crystal; space group; method; result; measured
monoclinic GaAlSc4N6; C2/m, No. 12; PBE; "density 4.669 g/cm³; mean distance to the nearest neighbour 2.176 Å; lattice constant a 16.06 Å; lattice constant b 3.130 Å; lattice constant c 5.421 Å; β of the conventional cell 109.7 °"; -
tetragonal TiZrPb2O6; P4/mmm, No. 123; PBEsol; mean electron effective mass 0.27 electron masses; -
orthorhombic In4Co2Sc5; Pbam, No. 55; PBE; "lattice constant a 7.572 Å; lattice constant b 17.30 Å; lattice constant c 3.351 Å"; a = 17.34, b = 7.594, c = 3.313 Å (single crystal, 296 K, single-crystal XRD, on the paper's own axes)
rhombohedral Mo4W2TaAl; R-3m, No. 166; PET-OMat-S (machine-learned potential); volume 16 Å³ per atom; -